Simulation summary

PBEsol predicts that NaCuZrTe₃ (Pnma) has a mean atomic volume of 26.4 Å³ per atom.
PBEsol predicts that Sc₃InSi₄O₁₄ (R-3m) has a mean atomic volume of 9.2 Å³ per atom.
PBEsol predicts that Cu₂CdGeSeS₃ (Cm) has a mean atomic volume of 20.2 Å³ per atom.
MS0 predicts that Ag₂In₂SeTe₃ (C2) has a mean atomic volume of 32.0 Å³ per atom.
SevenNet-0 (machine-learned potential) predicts that LaNiCuAl₂ (P4/nmm) has a mean atomic volume of 18.2 Å³ per atom.
r2SCAN gives AgSnCrSe₃ (Cmcm) a mean atomic volume of 23.7 Å³ per atom.
r2SCAN predicts that ScRu₂As₂ (Fmmm) has a mean atomic volume of 16.7 Å³ per atom.
SevenNet-l3i5 (machine-learned potential) gives MgGa₈ (I4/mmm) (remark: doubtful: it relaxed to a cell whose proportions differ from the given one's by over 8%) a mean atomic volume of 19.0 Å³ per atom.
r2SCAN predicts that Zn₄SiGe₃As₈ (C2) has a mean atomic volume of 22.4 Å³ per atom.
PBEsol predicts that NbNi (P4/mmm) has a mean atomic volume of 13.8 Å³ per atom.
PBEsol gives Zr2Nb2C3 (R-3m) a mean atomic volume of 13.2 Å³ per atom.
HSE06 predicts that Cs₅F₄Cl (C2/m) has a mean atomic volume of 31.0 Å³ per atom.
PBEsol predicts that Li₇Mg₅Ni₄Ag₂ (Cm) has a mean atomic volume of 14.8 Å³ per atom.
HSE06 predicts that Ba₃GeO (I4/mcm) has a mean atomic volume of 30.9 Å³ per atom.
BLYP gives hexagonal-diamond Ge (P63/mmc) a mean atomic volume of 25.8 Å³ per atom. In the lab, Ge (Fd-3m) shows a volume of 22.63 Å³/atom (diffraction).
MACE-MPA-0 (machine-learned potential) predicts that Ca2Ti2SnO8 (C2/m) has a mean atomic volume of 13.3 Å³ per atom.